Simulation summary

formula; space group; system; experimental value; theory; remark; result
CuAl; P3m1; -; CuAl (η, C2/m): density 5.31 g/cm³; DFT-PBE; -; "mass density 5.426 g/cm³; average nearest-neighbor distance ⟨d_NN⟩ 2.580 Å; a 2.784 Å; lattice constant c 16.51 Å; mean distance d_avg of the 12 nearest atoms from the Cu site 2.684 Å"
CuFeBr4; Cmmm; -; -; DFT-PBEsol; -; total magnetic moment per atom 0.7 μ_B/atom
WNbS2Te2; P3m1; -3% uniaxial strain along [11-20]; -; DFT (r2SCAN); -; DOS(E_F) 0.790 states/eV per atom
fluorite CdF2; -; -4.5% uniaxial strain along [110], other dimensions held; -; WC; doubtful; hole conductivity effective mass (directional harmonic mean) 2.889 m₀
ZrSnS4; -; atomically thin sheet; -; RPBE; -; ionization potential (IP) 6.5 eV
ordered WSe1.75Te0.25; P3m1; +3% biaxial strain in the (0001) plane; -; PET-MAD-S 1.6+D3(BJ) (machine-learned potential); -; "elastic strain energy 23.91 meV/atom; average in-plane stress (tensile positive) 5.657 GPa"
In2SSe2; P3m1; -; -; PBE+D4; -; formation energy per atom -0.6 eV atom⁻¹
TiNbCN; P-6m2; -; -; PET-MAD-S 1.6 (machine-learned potential); -; formation energy per atom -1.1 eV atom⁻¹
CsVBr3; P63/mmc; +3% biaxial strain in the (0001) plane, other dimensions held; -; PET-OMat-S+D3(BJ) (machine-learned potential); -; "elastic strain energy 5.870 meV/atom; average in-plane stress (tensile positive) 0.909 GPa"
ordered In0.5GaAl0.5O3; R3; -3% uniaxial strain along [11-20]; -; DFT-PBE; -; calculated VBM–CBM gap 2.7 eV
Bi2S3; R-3m; +2% uniaxial strain along [11-20], other dimensions held; -; PBEsol+D3(BJ); -; "elastic strain energy 3.268 meV/atom; uniaxial stress (tension positive) 2.113 GPa"
Mn; Fm-3m; -; Mn (α, I-43m): density 7.47 g/cm³ (293 K); DFT-PBEsol; -; "mass density 8.813 g/cm³; average nearest-neighbor distance ⟨d_NN⟩ 2.446 Å; a 3.460 Å; mean distance d_avg of the 12 nearest atoms from the Mn site 2.446 Å"
CdMn2Te3; P3m1; -; -; MACE-MPA-0 (machine-learned potential); -; "Voigt–Reuss–Hill shear modulus 12.34 GPa; E_VRH 33.67 GPa; Poisson's ratio (Hill) 0.364; polycrystalline longitudinal sound velocity 3.001 km s⁻¹; polycrystalline shear wave velocity 1.388 km s⁻¹; θ_D from elastic constants 156.8 K"
AuInAl; F-43m; -; -; SevenNet-l3i5 (machine-learned potential); -; formation energy per atom -0.3 eV atom⁻¹
HfZr4N5; C2/m; +4.5% shear strain between [010] and [100]; -; DFT-PBE; -; "average nearest-neighbor distance ⟨d_NN⟩ 2.237 Å; shortest Hf–neighbor distance in the first coordination shell 2.212 Å; longest center-to-vertex distance in the Hf coordination polyhedron 2.298 Å"
trigonal IrTe2; -; -; IrTe2 (C2): volume 23.77 Å³/atom (100 K, diffraction); rVV10; -; cell volume per atom 26 A^3/atom
BaAg2Se2; I4/mmm; -; -; DFT-PBE; -; calculated lowest direct band-gap energy E_dir 0.682 eV
NbW; Pm-3m; -; -; PET-OMAD-S (machine-learned potential); -; total energy with respect to the Cmmm-ordered phase 2.430 meV/atom
Li3Mn5Ag4O12; C2/m; -; -; PBE+U; -; formation energy per atom -1.6 eV atom⁻¹
glaserite-type K3NaSe2O8; P-3m1; -; volume 16.29 Å³/atom (diffraction); DFT-PBEsol; -; cell volume per atom 16 A^3/atom
WAg; Cmmm; at 5 GPa; -; DFT-PBEsol; -; cell volume per atom 16 A^3/atom
Hg; I4/mmm; -; Hg (P21/c): volume 45.13 Å³/atom (diffraction); DFT-PBE; doubtful; cell volume per atom 29 A^3/atom
Li2CdSiSe4; I-4; +1.2% biaxial strain in the (001) plane; -; PET-OMat-S (machine-learned potential); -; "elastic strain energy 0.849 meV/atom; average in-plane stress (tensile positive) 0.437 GPa"
Sr2HfRuO6; P4/mmm; at 5 GPa; -; PET-OMat-S (machine-learned potential); -; cell volume per atom 13 A^3/atom
PrOBr; P4/nmm; on the lattice of PrOCl; -; DFT-PBE; -; calculated VBM–CBM gap 0.0 eV
SnSeN2S; I-4m2; +2% uniaxial strain along [110]; -; WC; -; calculated VBM–CBM gap 0.0 eV
Mo3B; Cmcm; -; -; DFT-PBE; without LO-TO splitting; top zone-centre optical mode 571 1/cm
gamma-brass Ag5Zn8; -; -1.5% uniaxial strain along [111]; unstrained Ag5Zn8 (γ, cI52, I-43m): a = 9.34 Å; DFT-PBEsol; -; "a 9.217 Å; mass density 9.014 g/cm³; average nearest-neighbor distance ⟨d_NN⟩ 2.620 Å; shortest Zn–neighbor distance in the first coordination shell 2.579 Å; longest center-to-vertex distance in the Zn coordination polyhedron 2.941 Å; strain averaged over the two transverse directions 0.585 %"
HfSi5Ge6; P-4m2; -; -; PET-OMAD-S (machine-learned potential); -; lowest optical phonon frequency at Γ (imaginary shown as negative) -41.48 1/cm
ordered K0.5Li0.5NbO3; R32; -; -; DFT (r2SCAN); -; calculated lowest direct band-gap energy E_dir 2.394 eV
PbTiO3; Pm-3m; on the lattice of PbHfO3; -; DFT-PBEsol; -; calculated lowest direct band-gap energy E_dir 1.691 eV
TiSiO4; I-4; -; -; DFT-PBEsol; -; "mass density 1.880 g/cm³; average nearest-neighbor distance ⟨d_NN⟩ 1.655 Å; a 5.591 Å; lattice constant c 7.908 Å"